First-principles data

## OsBe2 in Fd-3m, cubic
r2SCAN results
volume: 9.6 Å³/atom

## Li12Zn3Al3Sn2 in R3m, rhombohedral, wavelength: 800, thickness: 10
PBEsol, for the best-conducting or the mean polarisation results
energy of the lowest plasmon for the best-conducting or the mean polarisation: 1.89 eV

## CdTiO3 in Pnma
r2SCAN+U, harmonic results
lowest optical phonon at Γ (negative if imaginary) by r2SCAN+U: -60 cm⁻¹
highest phonon at Γ without the LO shift by r2SCAN+U: 779 cm⁻¹
lowest phonon among the waves that double the cell (negative if imaginary) by r2SCAN+U: 35 cm⁻¹
most imaginary phonon (negative, or 0 if there is none) by r2SCAN+U: -60 cm⁻¹
top of the phonon spectrum by r2SCAN+U: 779 cm⁻¹
measured: CdTiO3 (R-3): highest zone-centre phonon 694 cm⁻¹ (powder, Raman spectroscopy)

## Sc2RuTe2 in I-42d, tetragonal
r2SCAN results
density: 6.35 g/cm³
energy above competing phases: 145 meV/atom
cohesive energy: 4.77 eV/atom
states at Fermi level: 0.09 per eV per atom

## CaPb2F6 in Immm, orthorhombic
PBEsol results
net magnetic moment: 0.00 μB/atom

## Na2Ge2O5 in P4/nmm, tetragonal, temperature: 300
Boltzmann equation in r2SCAN results
mean width of the phonons, as a share of their frequency, in r2SCAN at 300 K: 12.3 %

## Cu3Zr5Te12 in P-3m1, trigonal
PBEsol results
net magnetic moment: 0.00 μB/atom

## Li15Cu8Si8 in R-3m, rhombohedral
r2SCAN results
width of the clear window above the lowest plasmon: 0.21 eV
width of the hyperbolic range of photon energy: 0.00 eV
chroma C*: 57
lightness L*: 64
redness a*: 54
yellowness b*: 17

## KCdI3 in Cmcm, orthorhombic, temperature: 300
PET-OMAD, anharmonic (SCPH), static frequency at 300 K (on a structure that the potential relaxed and DFT didn't) results
static frequency of the lowest optical mode at Γ at 300 K by SCPH in a learned potential: 28 cm⁻¹

## SrLu2Al2O7 in Ima2
HSE06, on the structure from r2SCAN results
electronic permittivity in HSE06: 3.02

## KBaSb in P-62m
r2SCAN results
mean electron effective mass: 0.34 m_e

## Sb3S4Cl in P21, monoclinic
r2SCAN+rVV10 results
remark: without LO-TO splitting
highest zone-center phonon frequency: 341 cm-1

## TiRh5Ir4 in P4/mmm, tetragonal
r2SCAN results
volume: 14.0 Å³/atom

## BaPtH4 in Immm, orthorhombic
HSE06 results
calculated least direct gap: 3.25 eV

## K2TeOF4 in Cmcm, orthorhombic
HSE06 results
calculated band gap: 6.46 eV

## Cs2LiAlCl6 in Fm-3m, cubic, gap: HSE06, wavelength: 589, thickness: 500
an independent-particle absorption spectrum (r2SCAN+rVV10, shifted to HSE06's gap) results
Abbe number: 50.0